{"compound": "rock-salt SrTe", "space_group": "No. 225", "method": "r2SCAN+rVV10", "formation energy [eV/atom]": -2.04}
{"compound": "InLi5O4", "space_group": "No. 121", "method": "HSE06", "calculated band gap [eV]": 4.58}
{"compound": "Ba2Rh2Si2Bi", "space_group": "No. 139", "method": "r2SCAN", "volume [Å³/atom]": 26.1}
{"compound": "Ni2Si5P7", "space_group": "Imm2", "method": "r2SCAN", "volume [Å³/atom]": 17.3}
{"compound": "V2ZrK2O8", "space_group": "No. 147", "method": "r2SCAN", "formation energy [eV/atom]": -2.81}
{"compound": "PtPdI8", "space_group": "No. 65", "method": "HSE06 with spin-orbit coupling", "band gap by HSE06 with spin-orbit coupling [eV]": 0.00, "inversion energy by HSE06 (negative if inverted) [eV]": 0.09, "topological band gap by HSE06 [eV]": 0.00}
{"compound": "PbCd2K2As", "space_group": "No. 99", "method": "r2SCAN", "resistivity at 300 K [μΩ cm]": 34.5}
{"compound": "NaPdH3", "space_group": "Pm-3m", "method": "isotropic Eliashberg theory in PBEsol", "superconducting temperature by isotropic Eliashberg theory [K]": 0.0}
{"compound": "MgCl2O4", "space_group": "No. 68", "method": "r2SCAN+rVV10", "remark": "without LO-TO splitting", "highest zone-center phonon [cm-1]": 860}
{"compound": "SnZrTe", "space_group": "No. 129", "method": "phonons alone in PBEsol, at 300 K", "mean free path of electrons at 300 K [nm]": 15.7}
{"compound": "RhAs3", "space_group": "Im-3", "method": "HSE06", "calculated band gap [eV]": 0.07}
{"compound": "PtS2", "space_group": "No. 58", "system": "temperature: 300", "method": "Boltzmann equation in PET-MAD, on a structure that the potential relaxed and DFT didn't", "mean lattice thermal conductivity at 300 K by the Boltzmann equation in a learned potential [W/(m K)]": 11.01, "lattice thermal conductivity in its best direction at 300 K by the Boltzmann equation in a learned potential [W/(m K)]": 16.45, "lattice thermal conductivity in its worst direction at 300 K by the Boltzmann equation in a learned potential [W/(m K)]": 7.15, "ratio of the best direction's lattice thermal conductivity to the worst's at 300 K by the Boltzmann equation in a learned potential": 2.30, "mean lattice thermal conductivity with one isotope of each element at 300 K by the Boltzmann equation in a learned potential [W/(m K)]": 11.11, "mean width of the phonons, as a share of their frequency, at 300 K by the Boltzmann equation in a learned potential [%]": 1.2, "expt.": "PtS2 (P-3m1): thermal conductivity 85.6 W/(m K) (film, 4 nm, in the basal plane, 295 K, optothermal Raman)"}
{"compound": "GaPO4", "space_group": "No. 82", "method": "r2SCAN, of the electrons alone, at long wavelengths", "refractive index": 1.537, "birefringence": 0.011, "expt.": "GaPO4 (quartz type, P3121): refractive index 1.603 (at 589 nm)"}
{"compound": "Zn3HgY2", "space_group": "No. 191", "system": "wavelength: 633, thickness: 10", "method": "PBE", "chroma C*": 9, "share of sunlight that a flat surface absorbs [%]": 41, "transmittance of daylight through a film 10 nm thick [%]": 44, "width of the hyperbolic range of photon energy [eV]": 0.00, "contrast of the reflectance between polarisations at 633 nm [points]": 10}
{"compound": "laitakarite (Bi4Se3)", "space_group": "R-3m", "method": "vdW-DF-cx", "magnetic moment [μB/atom]": 0.00}
{"compound": "MnNbGe", "space_group": "No. 62", "method": "r2SCAN", "root-mean-square Fermi velocity [10⁵ m/s]": 2.77, "excess of the majority spin's squared plasma frequency over the minority's [eV²]": -0.8}